hcp Cd (P63/mmc) was studied in r²SCAN, where its theoretical band gap E<sub>g</sub> equals 0.00 eV. Experimentally, it has a band gap of 0 eV (a metal, no gap).

Pb<sub>2</sub>STe (P3m1, No. 156) was studied in HSE06@PBE, where its theoretical band gap E<sub>g</sub> equals 0.22 eV.

Within PBE, K<sub>4</sub>ZnCSe (R3m, No. 160) is found to have a theoretical band gap E<sub>g</sub> of 0.00 eV.

A 2D slab of Sb2SSeTe (R3m) (1 ML) was studied in HSE06@PBE, where its theoretical band gap E<sub>g</sub> equals 1.48 eV.

aluminium sulphide (R-3c, No. 167) was studied in PBEsol, where its theoretical band gap E<sub>g</sub> equals 2.39 eV. Experiment gives Al2S3 (α, P61) a band gap of 4.1 eV (300 K).

TiTaNb<sub>2</sub>C<sub>4</sub>(110) surface (P4mm, No. 99) (8.8 Å thick) was studied in PBEsol, where its theoretical band gap E<sub>g</sub> equals 0.00 eV.

Within PBE, a (111) slab of cobalt disilicide (about 12 Å thick, with copper in place of the outermost silicon) is found to have a theoretical band gap E<sub>g</sub> of 0.00 eV.

Within GLLB-SC, zirconium titanate (I-4m2, No. 119) is found to have a theoretical band gap E<sub>g</sub> of 4.49 eV. When ZrTiO4 (alloy, Pbcn) is measured, the band gap is 3.65 eV (diffuse reflectance at room temperature).

Within r²SCAN, Al<sub>3</sub>PAs<sub>2</sub>(100) surface (I-4m2, No. 119) (8.0 Å thick) is found to have a theoretical band gap E<sub>g</sub> of 1.55 eV.

Within PBE0@PBE, bismuth oxyselenide (I4/mmm, No. 139) is found to have a theoretical band gap E<sub>g</sub> of 1.92 eV.

Within PBE0@PBE, Si<sub>2</sub>CN<sub>4</sub>(100) surface (Aea2, No. 41) (5.5 Å thick) is found to have a theoretical band gap E<sub>g</sub> of 5.67 eV.

A (001) film of NiO (about 10 Å thick) was studied in BLYP (remark: doubtful), where its theoretical band gap E<sub>g</sub> equals 0.00 eV.

Hf<sub>2</sub>ZrS<sub>6</sub> (C2/m, No. 12) was studied in PBE0@PBE, where its theoretical band gap E<sub>g</sub> equals 2.31 eV.

Within PBEsol, HfTiSe<sub>4</sub>(110) surface (I4<sub>1</sub>/amd, No. 141) (6.2 Å thick) is found to have a theoretical band gap E<sub>g</sub> of 0.89 eV.

Within HSE06@PBE, GeSi<sub>2</sub>N<sub>4</sub> (Cc, No. 9) is found to have a theoretical band gap E<sub>g</sub> of 4.73 eV.

K<sub>2</sub>PtS<sub>2</sub>(010) surface (Immm, No. 71) (10.3 Å thick) was studied in HSE06@PBE, where its theoretical band gap E<sub>g</sub> equals 1.31 eV.